Task: estimate the r²SCAN result for AuSn₄InSb₄ (P2, #3) (under 4.5 GPa) (remark: doubtful: the cell's symmetry or starting geometry may have kept it from a lower structure).
Answer: mean atomic volume 25.5 A^3/atom

Task: estimate the HSE06 result for PbB2Se4 (I422).
Answer: mean atomic volume 22.3 A^3/atom

Task: estimate the LDA result for CO₂ (R3̄c, #167) (under 2 GPa).
Answer: mean atomic volume 11.0 A^3/atom
As measured, CO2 (Pa-3) at ambient pressure has a volume of 14.82 Å³/atom (150 K, diffraction).

Q: What does optB88-vdW give for Ti2Se3 (R-3m) (+1% uniaxial strain along [11-20])?
A: The mean atomic volume is 21.1 A^3/atom.

Task: estimate the r²SCAN result for Bi₂Si₃O₉ (P6₃/m, #176) (under 4 GPa).
Answer: mean atomic volume 13.0 A^3/atom

Task: estimate the MACE-MPA-0 (machine-learned potential) result for MgAuB₄ (P6/mmm, #191).
Answer: mean atomic volume 9.8 A^3/atom

Q: What does PBEsol give for In2AsSb (Ima2)?
A: The mean atomic volume is 31.4 A^3/atom.

Task: estimate the PBEsol result for plattnerite (PbO₂) ((110) biaxial strain, ε = -0.5%).
Answer: mean atomic volume 14.0 A^3/atom
As measured, unstrained PbO2 (P42/mnm) has a volume of 13.87 Å³/atom (diffraction).

Q: What does HSE06 give for Pd₃Ni₃Ag₂AuGa₆ (R3, #146)?
A: The mean atomic volume is 15.6 A^3/atom.

Q: What does PET-OMat-S (machine-learned potential) give for ZrScTi₂Ni₈In₄ (I4/mmm, #139)?
A: The mean atomic volume is 15.0 A^3/atom.

Task: estimate the r2SCAN+rVV10 result for Nb₂SnReSe₈ (Cm, #8) (+1.5% uniaxial deformation along [010]).
Answer: mean atomic volume 22.9 A^3/atom

Q: What does HSE06 give for SrCu₃ (R3̄m, #166)?
A: The mean atomic volume is 20.6 A^3/atom.

Q: What does HISS give for ordered Mg₀.₂₅Zn₀.₇₅Te (P4̄3m, #215)?
A: The mean atomic volume is 29.7 A^3/atom.

Q: What does r²SCAN give for Li2TaO3 (C2/m) (C2/m order)?
A: The mean atomic volume is 9.5 A^3/atom.

Q: What does r²SCAN give for LaPbO2Br (I4mm)?
A: The mean atomic volume is 22.3 A^3/atom.

Q: What does rev-vdW-DF2 give for Pt₂ZrS₃Te₃ (P3m1, #156)?
A: The mean atomic volume is 23.2 A^3/atom.

Task: estimate the PBEsol result for Mg₄Pt₂GaSn (P6̄m2, #187).
Answer: mean atomic volume 18.5 A^3/atom

Q: What does GFN1-xTB (tight binding) give for Mo₂TiPtSe₈ (P2/m, #10) (under 2 GPa) (remark: doubtful: it relaxed to a cell whose proportions differ from the given one's by over 8%)?
A: The mean atomic volume is 19.3 A^3/atom.

Q: What does r²SCAN give for Cd₅Pb₂Se₇ (R3m, #160)?
A: The mean atomic volume is 31.6 A^3/atom.

Task: estimate the MACE-MPA-0 (machine-learned potential) result for Ru₁₁Si₅ (Pm3̄m, #221).
Answer: mean atomic volume 13.3 A^3/atom

Task: estimate the LAK result for NbRu₅Ge₄ (P4/mmm, #123).
Answer: mean atomic volume 14.6 A^3/atom

Task: estimate the r²SCAN result for BaCuSeF (P4/nmm, #129).
Answer: mean atomic volume 20.4 A^3/atom

Task: estimate the PET-OMAD-S (machine-learned potential) result for Ga₆AsBi₅ (R3, #146).
Answer: mean atomic volume 29.9 A^3/atom

Task: estimate the PET-MAD-S 1.6 (machine-learned potential) result for CuS (F4̄3m, #216).
Answer: mean atomic volume 17.2 A^3/atom
Experimentally, CuS (P63/mmc) has a volume of 17.01 Å³/atom (diffraction).